MS2 gives MgTiGa2 (#123) (uniaxial strain ε = +1.6% along [001]) a calculated band-gap energy of 0.00 eV. LAK predicts that AlSiP (#160) has a calculated band-gap energy of 1.78 eV. HSE06 hybrid DFT gives BeHg2ZnTe4 (R3m) a calculated band-gap energy of 0.84 eV. r2SCAN meta-GGA gives Cs2AgAuTiS4 (#21) (at 0.5 gigapascals) a calculated band-gap energy of 1.56 eV. HSE06 hybrid DFT predicts that FeIn2Si (#194) (remark: doubtful: it relaxed to a cell whose proportions differ from the given one's by over 8%) has a calculated band-gap energy of 0.00 eV. HSE06 hybrid DFT predicts that MgPdO3 (#148) has a calculated band-gap energy of 3.39 eV. r2SCAN meta-GGA predicts that In3Al2As3Sb2 (#160) has a calculated band-gap energy of 0.00 eV. CAM-B3LYP gives KCa2TaO5 (#71) a calculated band-gap energy of 7.97 eV. BEEF-vdW gives SrZnCu2As2 (#164) a calculated band-gap energy of 0.00 eV. Experiment gives TaTe4 (P4/mcc) a band gap of 0 eV (metallic, no gap). HISS+SOC predicts that TaTe4 (P4/mcc) has a calculated band-gap energy of 0.00 eV. Experimentally, unstrained HfN (Fm-3m) has a band gap of 0 eV (a metal, no gap). HSE06 hybrid DFT gives B1 HfN (uniaxial strain ε = -1.2% along [111]) a calculated band-gap energy of 0.00 eV. HSE06 hybrid DFT gives Mg3ZnO4 (#25) (at 8 gigapascals) a calculated band-gap energy of 3.75 eV. HSEsol gives CaInAuAl (#36) a calculated band-gap energy of 0.00 eV. HSE06 hybrid DFT gives MnFePtGa (F-43m) a calculated band-gap energy of 0.00 eV. evGW@r2SCAN predicts that Ga5P2As2Sb (R3m) has a calculated band-gap energy of 0.90 eV. DFT-LDA gives MgTiRhGa (#216) a calculated band-gap energy of 0.82 eV. MS2 predicts that Ti2Ni (#139) (using the Ti2Pd cell parameters) has a calculated band-gap energy of 0.00 eV. DFT (PBEsol) predicts that PdAuNiSn2 (#156) (biaxial ε_∥ = +1%, (10-10) plane) has a calculated band-gap energy of 0.00 eV. r2SCAN meta-GGA predicts that Rb2PdSe2 (#71) has a calculated band-gap energy of 1.11 eV. r2SCAN meta-GGA predicts that KLaSi2O6 (Fm-3m) has a calculated band-gap energy of 3.73 eV. HSE06 hybrid DFT gives half-Heusler ScAuSn (at 2 gigapascals) a calculated band-gap energy of 0.32 eV. Measurements on MgO (Fm-3m) find a band gap of 7.8 eV (direct). GW (G₀W₀@r2SCAN) predicts that MgO (#136) has a calculated band-gap energy of 6.01 eV. HSE06 hybrid DFT gives RhZn2Ga (P4/mmm) (on the lattice of RhCu2Ga) a calculated band-gap energy of 0.00 eV. DFT (PBEsol) gives TaMoB2 (#38) a calculated band-gap energy of 0.00 eV. HSE06 hybrid DFT predicts that Mg2CdZnTe4 (Amm2) has a calculated band-gap energy of 2.30 eV. DFT-LDA predicts that Mg2ZnO3 (Immm) has a calculated band-gap energy of 2.96 eV. When TiO2 (anatase, I41/amd) is measured, the band gap is 3.2 eV (bulk value). DD-PBE0 gives TiO2 (#139) a calculated band-gap energy of 6.71 eV. HSE06 hybrid DFT predicts that Al2PAs (#156) (at 2 gigapascals) has a calculated band-gap energy of 2.41 eV. HSE06 hybrid DFT gives Au2ZnSiTe4 (#82) a calculated band-gap energy of 0.63 eV. HSE06 hybrid DFT predicts that Ba3NiO4 (#167) has a calculated band-gap energy of 3.53 eV. TM predicts that LiAlI4 (#82) (biaxial ε_∥ = -0.5%, (100) plane) (remark: doubtful: the cell may not be fully relaxed) has a calculated band-gap energy of 3.72 eV. When In2Te3 (high-temperature, sphalerite, F-43m) is measured, the band gap is 1.04 eV (298 K). r2SCAN meta-GGA gives Bi2Te3-type In2Te3 (#166) a calculated band-gap energy of 0.00 eV.